DFT results

At the PBEsol level, Ti [I4/mmm] shows a volume per atom of 16.5 Å3/atom. As measured, Ti (P63/mmc) has a volume of 17.64 Å³/atom (diffraction).
At the PBE level, Co2Ir2NiCu3 [P1] ((001) plane strained biaxially by +1.6%) shows a volume per atom of 12.7 Å3/atom.
According to PET-OMat-S (machine-learned potential), Ti3CN2 [C2/m] ((001) plane strained biaxially by -2%) has a volume per atom of 9.5 Å3/atom.
At the MS2 level, MgPbN2 [P3m1] (at 12 GPa) shows a volume per atom of 14.0 Å3/atom.
At the PET-MAD-S 1.6 (machine-learned potential) level, Y3ScCu4 [Im-3m] (+3% biaxial strain in the (001) plane) shows a volume per atom of 20.6 Å3/atom.
At the SevenNet-l3i5 (machine-learned potential) level, Zr6CAs5 [C2/m] shows a volume per atom of 19.4 Å3/atom.
According to PBEsol, ordered Ti0.5Zr0.5N [P4/mmm] (at 2 GPa) has a volume per atom of 10.6 Å3/atom.
According to PBE, Mg6SiSnGe [Imm2] (+1.6% biaxial strain in the (010) plane) has a volume per atom of 23.7 Å3/atom.
According to PBE, BaSnF6 [R-3] ((0001) plane strained biaxially by -0.75%) has a volume per atom of 15.7 Å3/atom.
At the GFN1-xTB (tight binding) level, B6N5As [R32] (at 4.5 GPa) shows a volume per atom of 8.8 Å3/atom.
At the MACE-MPA-0 (machine-learned potential) level, ordered Mg0.75Cd0.25CuO2 [Pm] shows a volume per atom of 12.5 Å3/atom.
According to LDA, ordered In0.75Ga0.25Se0.75S0.25 [P3m1] has a volume per atom of 26.5 Å3/atom.